Computed values

Task: estimate the SCAN result for hexagonal dicobalt germanide in P63/mmc.
Answer: DOS within ~0.2 eV of EF 0.849 states/eV per atom

Q: What does r2SCAN give for Sr2H3NO6 in P-62m?
A: The atomic volume is 11.2 Å^3/atom.
When it is measured, the volume is 11.20 Å³/atom (293 K, diffraction).

Q: What does LDA give for alpha-gallium oxide in R-3c (uniaxial strain ∥ [1-100]: -0.75%)?
A: The atomic volume is 9.6 Å^3/atom.
In experiments on unstrained Ga2O3 (C2/m), the volume is 10.44 Å³/atom (273 K, diffraction).

Task: estimate the PET-OMAD-S (machine-learned potential) result for cubic Laves phase ScNi2 ((001) plane strained biaxially by +1%).
Answer: atomic volume 13.3 Å^3/atom
Experiment gives unstrained ScNi2 (Fd-3m) a volume of 13.84 Å³/atom (diffraction).